r²SCAN+SOC gives the (110) surface of Heusler ScPd2Al (space group Fm-3m) (8.9 Å film) (remark: doubtful) a D(E) averaged from about 0.2 eV below to about 0.2 eV above E_F of 0.527 states/eV per atom.
PET-MAD-S 1.6 (machine-learned potential) gives S3 Sn1 Zr1 (space group #62) a cell volume per atom of 25.2 Å³/atom. As measured, it has a volume of 23.63 Å³/atom (295 K, diffraction).
AM05 predicts that a neutral Ni-on-Yb antisite in YbNi2 (space group Fd-3m) (24-atom cell) (remark: 4f moments left out) has a D(E) averaged from about 0.4 eV below to about 0.4 eV above E_F of 1.047 states/eV per atom, a net spin magnetisation per cell of 0.003 Bohr magnetons and a maximum site-projected spin moment of 0.000 Bohr magnetons.
DFT-r2SCAN predicts that Ag1 Li1 Mn2 S8 Zr2 (space group #44) (remark: not the ground state) has a total magnetic moment per atom of 0.57 μB per atom.
HISS+SOC predicts that the (110) surface of Sr2RuH6 (space group Fm-3m) (10.6 Å film) (remark: doubtful: it includes the strain energy of another functional's geometry) has a surface energy σ of 0.77 J/m2.
M11-L gives yttrium at the tungsten position in B1 W2 (space group #140) (site fraction 1/16) a D(E) averaged from about 0.4 eV below to about 0.4 eV above E_F of 0.425 states/eV per atom.
B1WC predicts that silicon at the arsenic position (site 3 of 3) in As3 S6 Sc1 (space group #11) (site fraction 1/12) (remark: doubtful) has a calculated largest energy gap near the Fermi level of 0.698 eV.
optB86b-vdW predicts that bismuth at the tellurium position in ordered ZnSe0.75Te0.25 (space group #25) (site fraction 1/4) (remark: doubtful) has a net spin magnetisation per cell of 0.349 Bohr magnetons and a maximum site-projected spin moment of 0.072 Bohr magnetons.
rev-vdW-DF2 gives Hf1 S2 Se2 Ta1 (space group #164) a D(E) averaged from about 0.4 eV below to about 0.4 eV above E_F of 0.340 states/eV per atom.
HISS predicts that the (110) face of O8 Ru3 Sr2 (space group #12) (10.8 Å thick) has a total magnetic moment per atom of 0.31 μB per atom.
DFT-r2SCAN predicts that the (100) surface of SrAu4ZnIn (space group I-4m2) (10.6 Å film) has a calculated energy band gap of 0.00 eV.
DFT-HSE06 gives C1 Hf1 Te1 Zr1 (space group #186) a D(E) averaged from about 0.4 eV below to about 0.4 eV above E_F of 0.217 states/eV per atom.
TPSS predicts that K2PtI4 (space group P4/mmm) (remark: doubtful: it includes the strain energy of another functional's geometry) has a formation enthalpy of -0.97 eV atom⁻¹.
vdW-DF-cx predicts that rhodium at the gold position in A15 Nb3Au (site fraction 1/8) has a D(E) averaged from about 0.4 eV below to about 0.4 eV above E_F of 1.142 states/eV per atom.
DFT-PBEsol gives ruthenium at the aluminum position in chalcopyrite CuAlSe2 (space group #122) (site fraction 1/10) (remark: doubtful) a calculated largest energy gap near the Fermi level of 0.299 eV. When undoped CuAlSe2 (chalcopyrite, I-42d) is measured, the band gap is 2.67 eV.
DFT-r2SCAN gives Ni substituting for Pd in VPd3 (space group Pm-3m) (1 in 24) (remark: doubtful: the cells may be in different spin or electronic states, so their differences needn't come from the stated change) a D(E) averaged from about 0.4 eV below to about 0.4 eV above E_F of 0.929 states/eV per atom, a spin polarisation of the electronic states near the Fermi level of 65.08 % and a maximum site-projected spin moment of 1.846 Bohr magnetons.
MACE-MPA-0 (machine-learned potential) predicts that a neutral calcium self-interstitial in Ca1 I1 N1 Sr1 (space group #160) (pure-element reservoirs, 28-atom supercell) has a formation energy of 3.13 eV.
DFT-HSE06 predicts that tantalum at the vanadium position (next to 12 Co) in Co7 V3 (space group #12) (site fraction 1/9) has a D(E) averaged from about 0.4 eV below to about 0.4 eV above E_F of 0.413 states/eV per atom.
DFT-r2SCAN gives the (101) face of Nb5 Rh1 Ta4 (space group #123) (9.6 Å thick) a D(E) averaged from about 0.2 eV below to about 0.2 eV above E_F of 0.918 states/eV per atom.
AM05 gives arsenic at the tellurium position (site 1 of 2) in Ge6 S3 Se1 Te2 (space group #1) (site fraction 1/4) (remark: doubtful: it includes the strain energy of another functional's geometry) a substitution energy E_sub of 0.30 eV.
DFT (LDA) predicts that Au1 Hg1 S1 (space group #12) has an electron effective mass of 0.23 m0.
HSE12s predicts that the (010) face of Ag4 Pd1 Sn1 (space group #12) (6.4 Å thick) (remark: doubtful: it includes the strain energy of another functional's geometry) has a surface energy σ of 0.83 J/m2.
WC predicts that As1 Sc1 Te1 Y1 (space group #8) (remark: doubtful: it includes the strain energy of another functional's geometry) has a formation enthalpy of -1.49 eV atom⁻¹.
WC gives the (110) surface of PbBiO2Cl (space group Cmcm) (20.4 Å film) (remark: doubtful: it includes the strain energy of another functional's geometry) a surface energy σ of 0.40 J/m2.